Computed values

formula	space group	measured	method	mean atomic volume [Å3/atom]
boron subphosphide (B6P)	R-3m	-	PET-OMat-S (machine-learned potential)	8.8
zinc-blende aluminum arsenide	-	volume = 22.67 Å³/atom (diffraction)	PBE+D3	23.1
ordered InTe0.25S0.25Se0.5	Cm	-	PBE+D3(BJ)	30.1
ZB indium phosphide	-	volume = 25.41 Å³/atom (diffraction)	GGA-PBE	26.4
Ge2RhVTe6	R3	-	PBE+D3(BJ)	25.8
AgCuIn2Pd4	Pm	-	r²SCAN	16.0
In2NP	P3m1	-	PET-MAD-S 1.6 (machine-learned potential)	20.3
rock-salt yttrium antimonide	Fm-3m	volume = 29.28 Å³/atom (diffraction)	GGA-PBEsol	28.6
SnSe2O6	P21/c	-	MACE-MPA-0 (machine-learned potential)	16.2
Al4Li9	P-1	Al4Li9 (C2/m): volume = 17.14 Å³/atom (diffraction)	PET-OMat-S (machine-learned potential)	16.5
CoFe2Rh	Fm-3m	-	GGA-PBEsol	12.1
zinc aluminate spinel	-	volume = 9.44 Å³/atom (diffraction)	r2SCAN+D3(BJ)-ATM	9.4
ordered AlAs0.5Sb0.5	P3m1	-	GGA-PBE	26.7
BiO3Ti	P4mm	-	GGA-PBEsol	12.5
AlAs2In2P	Cm	-	GGA-PBE	26.3
D022-TiGa3	I4/mmm	volume = 15.67 Å³/atom (diffraction)	MACE-MPA-0 (machine-learned potential)	15.6
CdAl2Se4	C2	CdAl2Se4 (I-4): volume = 25.20 Å³/atom (diffraction)	PBEsol+D3	24.4
NaCl-type cesium iodide	-	CsI (Pm-3m): volume = 47.62 Å³/atom (diffraction)	GGA-PBEsol	55.9
bcc indium	-	In (I4/mmm): volume = 25.49 Å³/atom (diffraction)	GGA-PBE	27.8
titanium monosulfide (TiS)	P63/mmc	volume = 15.18 Å³/atom (diffraction)	GGA-PBE	14.9
h-zirconium ruthenium phosphide	-	-	LDA	14.8
CNNb2	R-3m	-	SevenNet-0 (machine-learned potential)	11.3
NaNbO3	R3c	volume = 11.93 Å³/atom (84 K, diffraction)	r²SCAN	12.0
GeHfN8Sn4	Pm	-	GGA-PBE	16.4